DFT results

| Compound | Symmetry | Method | Maximum local magnetic moment [μB] | Magnetic polarization J [T] | Energy change from FM to the most stable non-FM ordering [meV per magnetic atom] | experiment |
|---|---|---|---|---|---|---|
| NiAs2O6 | #162 | HSE | 1.77 | 0.00 | -6 | ordered moment 2.11 μB (for Ni) |